Computed values

r2SCAN+rVV10 predicts that triclinic C15H17N3O2S in P-1 has a volume of 9.1 Å³ per atom.
r2SCAN meta-GGA gives tetragonal La2Cu4AuGa3 in P-4m2 a states at the Fermi level of 0.57 per eV per atom.
r2SCAN meta-GGA predicts that tetragonal Rh2In2Ga in P4/mbm has an electrons per atom (filled shells, Rh 4d) of 8.5, a band centre from the Fermi level (filled shells, Rh 4d) of -2.78 eV, an electrons per atom (filled shells, In 5s) of 1.0, a band centre from the Fermi level (filled shells, In 5s) of -6.51 eV, an electrons per atom (filled shells, In 5p) of 2.0 and a band centre from the Fermi level (filled shells, In 5p) of -4.04 eV.
r2SCAN meta-GGA predicts that cubic ScHfPtCu in F-43m has an elastic constant (C11) of 197 GPa, an elastic constant (C12) of 120 GPa and an elastic constant (C44) of 56.0 GPa.
HSE06 hybrid DFT gives monoclinic EuCO2Cl in C2/m a computed least direct gap of 1.10 eV.
r2SCAN meta-GGA predicts that orthorhombic Rh5Pt6Cu in Immm has a volume of 14.4 Å³ per atom.
r2SCAN meta-GGA gives herbertsmithite (Cu3Zn(OH)6Cl2) a hole mass (in the ab plane) of 8.3 m_e and a hole mass (along c) of 9.3 m_e.
r2SCAN+rVV10 gives tetragonal Cs3PdCl7 in P4/mbm a hole mass (in the ab plane) of 5.6 m_e and a hole mass (along c) of 2.6 m_e.
r2SCAN meta-GGA gives ZrAuZn2 in Cmcm (remark: metallic, and in good metals electrons carry most of the heat) a bulk over shear modulus of 2.84, a longitudinal sound speed of 4.24 km/s, a transverse sound speed of 2.08 km/s, a mean sound speed of 2.33 km/s, a Debye temperature of 270 K and a minimum lattice thermal conductivity of 0.71 W/(m K).
r2SCAN+rVV10 predicts that orthorhombic C2H2Cs2N10 in P212121 has a hole mass (along c) of 22 m_e, a hole mass (along a) of 31 m_e and a hole mass (along b) of 38 m_e.
r2SCAN meta-GGA gives cubic WFe2Be in Fm-3m an interband ε2 (0.5 eV) of 64, an interband ε2 (0.75 eV) of 39, an interband ε2 (1 eV) of 33, an interband ε2 (1.25 eV) of 32, an interband ε2 (1.5 eV) of 26 and an interband ε2 (2 eV) of 27.
HSE06 hybrid DFT gives tetragonal MnFeN2 in I-42d a computed gap of one spin of 2.49 eV.
r2SCAN meta-GGA predicts that La2Pt4CuP3 in P-4m2 has a field gradient Vzz (La) of -1.58 ×10²¹ V/m², a field gradient's asymmetry (La) of 0.50, a quadrupole coupling size (La) of 7.85 MHz, a highest NQR line (La) of 1.64 MHz, a field gradient Vzz (Cu) of 2.62 ×10²¹ V/m² and a field gradient's asymmetry (Cu) of 0.00.
r2SCAN+U gives triclinic CuCoV2O7 in P1 an electrons per atom (filled shells, Cu 3d) of 9.2, a band centre from the valence band top (filled shells, Cu 3d) of -2.04 eV, an electrons per atom (filled shells, Co 3d) of 7.1, a band centre from the valence band top (filled shells, Co 3d) of -2.53 eV, an electrons per atom (filled shells, V 3d) of 2.9 and a band centre from the valence band top (filled shells, V 3d) of -4.20 eV.
r2SCAN meta-GGA gives orthorhombic HfZrNiCu in Amm2 a colour CIELAB (L*) of 77, a colour CIELAB (a*) of -1, a colour CIELAB (b*) of 6 and a colour CIELAB (C*) of 6.
r2SCAN+rVV10 predicts that monoclinic CoPt2Te6 in C2/m has a plasma frequency of 2.43 eV, a rms Fermi velocity of 4.21 ×10⁵ m/s, a resistivity times mean free path of 39.2 ×10⁻¹⁶ Ω m², a lowest plasma frequency of 2.08 eV, a highest plasma frequency of 2.96 eV and a resistivity times mean free path along best axis of 30.2 ×10⁻¹⁶ Ω m².
r2SCAN shifted to the HSE06 gap + SOC gives K3Na3PbCl8 in R-3m a refractive index at long wavelengths of 1.68, an electronic permittivity of 2.82, a refractive index at 589 nm of 1.71, a birefringence at long wavelengths of 0.008, a birefringence at 589 nm of 0.010 and a Abbe number of 27.
r2SCAN meta-GGA predicts that tetragonal HfZrPdAg in P4mm has a mean Bader charge (Hf) of 1.02 e, a mean Bader charge (Zr) of 0.82 e, a mean Bader charge (Pd) of -1.05 e and a mean Bader charge (Ag) of -0.66 e.
r2SCAN meta-GGA predicts that monoclinic BaSbO3 in C2/m has a computed least direct gap of 2.12 eV and a computed band gap with spin-orbit coupling of 1.01 eV. In experiments on BaSbO3 (breathing-distorted cubic perovskite, Fm-3m), the smallest direct gap is 2.54 eV (powder, 300 K, diffuse reflectance spectroscopy).
r2SCAN+rVV10 predicts that AgCuZnSnSe4 in I-4 has a bulk modulus of 62 GPa.
r2SCAN+rVV10 gives tetragonal Cs2PoBr2Cl4 in I4/mmm a distance to the next valence band of 0.60 eV.
r2SCAN+rVV10 predicts that PtIrTe3 in R-3m has a colour CIELAB (L*) of 76, a colour CIELAB (a*) of 1, a colour CIELAB (b*) of -1 and a colour CIELAB (C*) of 2.
r2SCAN meta-GGA gives hexagonal VCoIr in P63/mmc a net moment of 0.00 μB per atom.
r2SCAN meta-GGA predicts that orthorhombic LaPdZn2In in Imm2 has an electrons per atom (filled shells, Zn 3d) of 10, a band centre from the Fermi level (filled shells, Zn 3d) of -7.34 eV, an electrons per atom (filled shells, In 5s) of 1.4, a band centre from the Fermi level (filled shells, In 5s) of -5.75 eV, an electrons per atom (filled shells, In 5p) of 2.7 and a band centre from the Fermi level (filled shells, In 5p) of -2.67 eV.
r2SCAN meta-GGA predicts that hexagonal Zr6PdIn2 in P-62m has an electrons per atom (filled shells, In 5p) of 2.5 and a band centre from the Fermi level (filled shells, In 5p) of -2.03 eV.
r2SCAN+rVV10 predicts that monoclinic Ag2Br3 in C2/m has a resistivity times mean free path along worst axis of 365 ×10⁻¹⁶ Ω m² and a spin polarisation of current of -15 %.
r2SCAN meta-GGA predicts that CsCl-type CaTl has a unscreened plasma energy of free electrons of 6.68 eV, a lowest plasmon of 10.53 eV, a plasmonic quality −ε1/ε2 at 633 nm of 2.0, a sunlight absorbed by an opaque piece of 26 %, a daylight through a 10 nm film of 51 % and a mean interband ε2 from 800 to 2500 nm of 19.
r2SCAN meta-GGA predicts that Au5Zn4 in P63/mcm has a mean Bader charge (Au) of -0.49 e and a mean Bader charge (Zn) of 0.61 e.
r2SCAN meta-GGA gives cubic Ti4As3 in I-43d an absorption of a small sphere in water (400 to 700 nm) of 17 μm²/μm³ and an absorption of a small sphere in water (700 to 1350 nm) of 5.2 μm²/μm³.
r2SCAN meta-GGA predicts that Na3Cd2TcO6 in C2/m has a distance to the next valence band of its spin of 0.00 eV.
r2SCAN meta-GGA gives orthorhombic Cu6InAl6 in Immm a width of hyperbolic range of 0.00 eV and a mean interband ε2 from 800 to 2500 nm of 56.
r2SCAN meta-GGA gives orthorhombic Nd3TaO7 in Cmcm an electron mass (along c) of 0.94 m_e, an electron mass (along a) of 18 m_e and an electron mass (along b) of 43 m_e.